{"formula": "Sc₂Y₂AlN₅", "sg": "R3m", "xc": "MACE-MPA-0 (machine-learned potential)", "lowest q = 0 optical phonon frequency ν_opt (minus sign if imaginary) [1/cm]": 99.55}
{"formula": "CuSbS₂", "sg": "R-3m", "xc": "SevenNet-0 (machine-learned potential)", "c11 [GPa]": 21.29, "c12 [GPa]": 131.8, "c13 [GPa]": 57.96, "c33 [GPa]": 98.40, "c44 [GPa]": -32.00}
{"formula": "TiWAl₂", "sg": "Pmmm", "case": "[001], [010] shear strain component = +2.25%", "xc": "PET-OMat-S (machine-learned potential)", "E_strained − E_unstrained [meV atom⁻¹]": 2.522, "shearing stress [GPa]": 2.283}
{"formula": "cubic SrTiO₃", "case": "(001) biaxial strain, ε = +1%", "xc": "r2SCANh", "theoretical E_gap [eV]": 2.9, "measured": "unstrained SrTiO3 (Pm-3m): band gap 3.2 eV (powder, photoelectrochemical photocurrent spectrum)"}
{"formula": "rutile-type ZrO₂", "sg": "P4₂/mnm", "xc": "r²SCAN", "cell volume per atom [Å3/atom]": 13, "measured": "ZrO2 (P21/c): volume 11.70 Å³/atom (diffraction)"}
{"formula": "HfVN₂", "sg": "P-6m2", "xc": "PET-OMat-S (machine-learned potential)", "K0 [GPa]": 287}
{"formula": "Sr₂NbSnO₆", "sg": "P4/mmm", "case": "pressure: 6 GPa", "xc": "GGA-PBE", "DOS within ~0.2 eV of EF [states/eV per atom]": 0.382}
{"formula": "L12 ScPd₃", "sg": "Pm-3m", "xc": "r²SCAN", "K0 [GPa]": 161}
{"formula": "La3Y3TaNbO14", "sg": "P1", "case": "-0.8% biaxial strain in the (001) plane", "xc": "SCAN", "hole effective mass mh* harmonically averaged over directions [m₀]": 1.876}
{"formula": "rhombohedral LaAlO₃", "sg": "R-3c", "case": "(0001) biaxial strain, ε = +2%", "xc": "r²SCAN", "electron band mass [m₀]": 0.90}
{"formula": "GaSBr", "case": "freestanding sheet, at the lattice parameters of CrSBr", "xc": "HSE", "electron affinity [eV]": 4.4}
{"formula": "ThB₂C", "sg": "R-3m", "xc": "vdW-DF-cx", "remark": "doubtful: it includes the strain energy of another functional's geometry", "formation enthalpy [eV/atom]": -0.6}
{"formula": "Cs₂Te", "sg": "P6₃/mmc", "xc": "GGA-PBEsol", "a-axis length [Å]": 6.276, "c lattice constant [Å]": 8.096, "density ρ [g/cc]": 4.730, "average nearest-neighbor distance [Å]": 3.765, "min. NN distance for Cs [Å]": 3.624, "measured": "Cs2Te (Pnma): density 4.3 g/cm³ (pycnometric)"}
{"formula": "Ba2HgGeO5", "sg": "Pmm2", "xc": "r²SCAN", "a-axis length [Å]": 4.071, "b [Å]": 8.524, "c lattice constant [Å]": 4.486, "density ρ [g/cc]": 6.698, "average nearest-neighbor distance [Å]": 2.122}
{"formula": "NbTa2", "sg": "P-3m1", "case": "on the lattice of NbMo2", "xc": "r²SCAN", "DOS within ~0.2 eV of EF [states/eV per atom]": 1.171, "mean Fermi velocity ⟨vF⟩ [10⁵ m/s]": 5.483}
{"formula": "PbSiGe₂", "sg": "P-4m2", "case": "[110] axis strained uniaxially by +1%", "xc": "rSCAN", "remark": "doubtful", "DOS within ~0.2 eV of EF [states/eV per atom]": 0.052}
{"formula": "3R-CuInO₂", "case": "(0001) biaxial strain, ε = -2%", "xc": "PET-OMat-S+D3(BJ) (machine-learned potential)", "E_strained − E_unstrained [meV atom⁻¹]": 6.365, "mean in-plane stress σ∥ (positive = tensile) [GPa]": -3.697}
{"formula": "In₄TeSe₂S", "sg": "P3m1", "xc": "r²SCAN", "hole effective mass mh* harmonically averaged over directions [m₀]": 0.187}
{"formula": "WMo3Se2Te6", "sg": "P3m1", "xc": "r2SCAN+rVV10", "cell volume per atom [Å3/atom]": 24}
{"formula": "ordered Zr₀.₂₅Ti₀.₇₅O₂", "sg": "C222", "case": "[001] axis strained uniaxially by +2%", "xc": "GGA-PBE", "remark": "doubtful", "hole effective mass mh* harmonically averaged over directions [m₀]": 2.552}
{"formula": "Co₂Cu", "sg": "P-3m1", "case": "(0001) biaxial strain, ε = -2%", "xc": "GGA-PBEsol", "lattice strain Δd/d0 of the (0001) planes [%]": 1.156}
{"formula": "ordered InTe₀.₅S₀.₅", "sg": "Cm", "xc": "PET-MAD-S 1.6 (machine-learned potential)", "configurational energy (Fmmm ordering taken as zero) [meV atom⁻¹]": 0.308}
{"formula": "Pb2SbTaO6", "sg": "Pmm2", "xc": "rev-vdW-DF2", "formation enthalpy [eV/atom]": -1.8}
{"formula": "Cu₂S", "sg": "Pn-3m", "case": "(001) biaxial strain, ε = +1.5%", "xc": "B3PW91", "theoretical E_gap [eV]": 2.5, "measured": "unstrained Cu2S (phase not stated): band gap 1.2 eV (0 K)"}